Calculated properties

Formula  Space group  Case  Theory  Remark  Highest zone-center phonon [cm-1]  observed
tetragonal Cu<sub>2</sub>GaBS<sub>4</sub>  I-4  uniaxial strain ∥ [100]: +4.5%, transverse dimensions constant  HSE06 hybrid DFT  without LO-TO splitting  613  -
hexagonal W<sub>2</sub>GaC (tungsten gallium carbide)  P6<sub>3</sub>/mmc  under 1.5 GPa  HSE12  without LO-TO splitting  668  -
tetragonal AuGaTe<sub>2</sub> (gold gallium telluride)  I-42d  -  rev-vdW-DF2  without LO-TO splitting  180  -
chalcopyrite-type CuPN<sub>2</sub>  -  uniaxial [110] strain of +0.75%  GGA-PBEsol  without LO-TO splitting  979  -
rhombohedral ScAlN<sub>2</sub> (scandium aluminum nitride)  R-3m  uniaxial [11-20] strain of -2.4%  r2SCAN meta-GGA  without LO-TO splitting  715  -
rhombohedral SrZn<sub>2</sub>TeO<sub>6</sub>  R-3  -  MACE-MPA-0+D3(BJ) (machine-learned potential)  without LO-TO splitting  651  -
orthorhombic intermetallic TiCoZn  Cmcm  lattice parameters set to ZrCoZn values  GGA-PBEsol  without LO-TO splitting  250  -
trigonal Cu<sub>2</sub>ZrP<sub>2</sub> (copper zirconium phosphide)  P-3m1  uniaxial strain ∥ [0001]: +4.5%, transverse dimensions constant  GGA-PBEsol  without LO-TO splitting  326  -
orthorhombic Sr<sub>2</sub>Mg<sub>3</sub>O<sub>5</sub> (strontium magnesium oxide)  Immm  uniaxial [001] strain of +0.8%  rigid-ion Morse (force field)  without LO-TO splitting  625  -
Ba4Pt  Pm-3m  -  vdW-DF-C09  without LO-TO splitting  122  -
monoclinic Pt<sub>3</sub>TeS<sub>2</sub>Se<sub>3</sub>  Cm  uniaxial [010] strain of -2%  r2SCAN+D3(BJ)  without LO-TO splitting  324  -
V5Ir  Cmmm  -  r2SCAN meta-GGA  without LO-TO splitting  316  -
orthorhombic NbTaW<sub>2</sub>Si<sub>2</sub> (niobium tantalum tungsten silicide)  Fmm2  -  HSE12s  without LO-TO splitting  482  -
trigonal Ga<sub>4</sub>P<sub>2</sub>AsSb  P3m1  uniaxial [1-100] strain of +1%  PET-OMat-S (machine-learned potential)  without LO-TO splitting  341  -
tetragonal Ti<sub>2</sub>IrSi<sub>3</sub> (titanium iridium silicide)  P4/mmm  -  PET-OMat-S (machine-learned potential)  without LO-TO splitting  404  -
ZnV2O6  Amm2  -  r2SCAN+D3(BJ)  without LO-TO splitting  1080  ZnV2O6 (C2/m): highest zone-centre phonon 914 cm⁻¹ (powder, Raman)
YScO2  R-3m  at 12 GPa  r2SCAN meta-GGA  without LO-TO splitting  698  -
Mg3Si2  P4/mbm  -  HSE06 hybrid DFT  without LO-TO splitting  422  -
MgCdGe2As4  I-4  +2% uniaxial strain along [100]  r2SCAN meta-GGA  without LO-TO splitting  291  -
orthorhombic La<sub>2</sub>AlSi (lanthanum aluminum silicide)  Amm2  -  PET-OMAD-S (machine-learned potential)  without LO-TO splitting  326  -
tetragonal RbLiWO<sub>4</sub> (rubidium lithium tungsten oxide)  I-4  uniaxial [001] strain of -2.4%  GGA-PBEsol  without LO-TO splitting  944  -
orthorhombic intermetallic NiAgCu<sub>3</sub>  Imm2  -1.5% isotropic strain within the (001) plane  EAM (force field)  without LO-TO splitting  262  -
orthorhombic Mg<sub>2</sub>GeO<sub>4</sub>  Imma  -  HISS  without LO-TO splitting  848  Mg2GeO4 (Fd-3m): highest zone-centre phonon 777 cm⁻¹ (powder, Raman)
monoclinic SbS<sub>2</sub>  C2/m  +1% isotropic strain within the (001) plane  r2SCAN+D3(BJ)  without LO-TO splitting  482  -